Crystal	Space group	Case	Method	Remark	Calculated band gap [eV]	expt.
Ca₃Sr₄	I4/mmm, no. 139	(101) facet, film thickness 9.1 Å	HSE06	-	0.0	-
Pd13Si2	P-1	(100) surface, 9.7 Å film	vdW-DF2	-	0.0	-
Ga₄Ir₂Sc₃	-	(001)-oriented slab, slab thickness of about 14 Å, indexed in the ordered cell, Ga atoms nearest the surface replaced with Pb	HSE06	-	0.0	-
IrSc₃O	R3̄c, no. 167	(101̄0) facet, film thickness 5.3 Å	HSE06	-	0.0	-
SnPbSeTe	Pmm2, no. 25	-	M06-SX	-	0.2	-
HfK₂H₆	P6̄2m, no. 189	(101̄0) facet, film thickness 16.3 Å	revTPSS	-	3.5	-
Ga₄HgP₄Se	R3m, no. 160	(112̄0) facet, film thickness 7.8 Å	PBEsol	-	1.3	-
Y2Ga3Al3	R-3m	(0001) surface, 9.3 Å film	r2SCAN	-	0.0	-
CrLaS₃	Pnma, no. 62	(001) facet, film thickness 13.0 Å	PBEsol+DMFT	-	1.0	-
Yb2NbAsO8	I-4m2	-	r2SCAN0	4f levels left out	7.1	-
UB₂	P6/mmm, no. 191	(101̄1) facet, film thickness 11.0 Å	HSE06	-	0.0	bulk UB2 (P6/mmm): band gap 0 eV (a metal, no gap)
NiAs-type ZrTe	P63/mmc	-	HISS+SOC	-	0.0	-
Cu₆PdPt₅	P2/m, no. 10	-	r2SCAN+D3(BJ)-ATM	-	0.0	-
Ca4Sb2N	-	(100) film, about 10 Å thick (on the ordered crystal's own axes)	HSE06	-	0.0	-
Sc3Ru2PdIn3	P-62m	-	HSE06	-	0.0	-
Au₃Lu	Pmmn, no. 59	(100) facet, film thickness 7.4 Å	HISS+SOC	-	0.0	-
MoTi₃	Imma, no. 74	(110) facet, film thickness 4.5 Å	r2SCAN	-	0.0	-
SnAg	I4/m, no. 87	(110) facet, film thickness 15.0 Å	HSE06	-	0.0	-
ZrHfSe₃Te	C2/m, no. 12	two-dimensional (2D) nanosheet, 1 monolayer	r2SCAN+D3(BJ)	-	0.4	-
Pt₂La₃Si₄	C2/m, no. 12	-	HSE06	-	0.0	-
ZrS	P4/nmm, no. 129	(100) facet, film thickness 12.5 Å	HSE03	-	0.0	bulk ZrS (NaCl type, Fm-3m): band gap 0 eV (a metal, no gap)
Ni₂TaMg	P4/mmm, no. 123	(110) facet, film thickness 8.7 Å	HSE06	-	0.0	-
CuSc₂Y	-	(110)-oriented slab, slab thickness of about 8 Å, surface indexed in the ordered cell	PBEsol	-	0.0	-
W6Ag	-	(110) film, about 8 Å thick ({521} on the underlying cubic axes), with Re for the outermost W	LDA	-	0.0	-